Compound & Symmetry & Case & observed & Method & Remark & Result \\
\hline
Li2HgSiS2Se2 & Fmm2 & - & - & r²SCAN & - & elastic Debye temperature 242.2 K \\
KGaSiS4 & I-4 & - & - & GGA-PBEsol & - & elastic Debye temperature 265.8 K \\
AgSO3 & P2_1/m & - & - & GGA-PBEsol & - & elastic Debye temperature 264.0 K \\
Ca2MgO3 & Immm & - & - & BLYP & - & elastic Debye temperature 671.8 K \\
Al3B4P5As2 & Imm2 & - & - & PET-OMAD-S+D3(BJ) (machine-learned potential) & - & elastic Debye temperature 605.7 K \\
wurtzite-derived Mg2PN3 & - & - & - & GGA-PBEsol & - & elastic Debye temperature 793.4 K \\
TiMo & C2/m & - & - & GGA-PBEsol & - & elastic Debye temperature 327.9 K \\
Ba2SrPbTe4 & P2/m & on the lattice of Ba2SrCaTe4 & - & r²SCAN & - & elastic Debye temperature 183.7 K \\
SnGe & P2_1 & - & - & LDA & - & elastic Debye temperature 265.6 K \\
CuCrCl3Br & P1 & - & - & PET-OMat-S (machine-learned potential) & not the ground state & elastic Debye temperature 120.5 K \\
NbC & P63/mmc & - & NbC (Fm-3m): Debye temperature = 790 K (calorimetric, T³ term of the low-temperature heat capacity) & PET-MAD-S 1.6 (machine-learned potential) & - & elastic Debye temperature 638.4 K \\
YCuGa & C2/m & - & - & r²SCAN & - & elastic Debye temperature 347.7 K \\
Pb2HgSnTe4 & P2/m & - & - & GGA-PBEsol & - & elastic Debye temperature 147.2 K \\
Y3CoC4 & C2/m & - & - & r²SCAN & - & elastic Debye temperature 362.9 K \\
VMnCoCu & Pmmm & - & - & GGA-PBEsol & doubtful & elastic Debye temperature 524.4 K \\
Ag3InAl2Se6 & I-42d & - & - & MACE-MPA-0 (machine-learned potential) & - & elastic Debye temperature 192.2 K \\
Sr2TiIrO6 & C2/m & on the lattice of Sr2HfIrO6 & - & r²SCAN & - & elastic Debye temperature 477.2 K \\
Cd2MnPN4 & Amm2 & on the lattice of Zn2MnPN4 & - & r²SCAN & - & elastic Debye temperature 348.9 K \\
MnFePtPd & Imm2 & - & - & MACE-MPA-0 (machine-learned potential) & - & elastic Debye temperature 334.4 K \\
NbMnPt4Al2 & P4/mmm & - & - & PET-OMat-S (machine-learned potential) & not the ground state & elastic Debye temperature 276.5 K \\
MgCd2SSe2 & Imm2 & - & - & r²SCAN & - & elastic Debye temperature 214.3 K; hole mass (harmonic mean over directions) 0.404 m_e \\
W3Nb3Pt2 & Pmm2 & - & - & r²SCAN & - & elastic Debye temperature 339.7 K \\
VPO5 & P4/nmm & started as P4/n & - & GGA-PBEsol & - & elastic Debye temperature 463.4 K \\
Ti3SiC & Cmcm & - & - & GGA-PBEsol & - & elastic Debye temperature 696.7 K \\
MgIn2Se2Te2 & C2 & - & - & r²SCAN & - & elastic Debye temperature 179.9 K \\
TiTaFeIr & F-43m & - & - & GGA-PBEsol & - & elastic Debye temperature 299.3 K \\
NiAu4Cu3 & Pmmm & - & - & r²SCAN & - & elastic Debye temperature 194.3 K \\
TiNiAl6 & C2/m & C2/m order with 83% unlike pairs & - & MEAM (force field) & doubtful: it relaxed to a cell whose proportions differ from the given one's by over 8% & elastic Debye temperature 450.2 K \\
Ba6Re2N6O & R-3 & - & - & GGA-PBEsol & - & elastic Debye temperature 250.4 K \\
MoPdPt & Cmmm & - & - & HISS & - & elastic Debye temperature 382.8 K \\
Os3Pd4 & C2/m & on the lattice of Fe3Pd4 & - & r²SCAN & - & elastic Debye temperature 397.1 K \\
In7AlN8 & Amm2 & - & - & GGA-PBEsol & - & elastic Debye temperature 400.6 K \\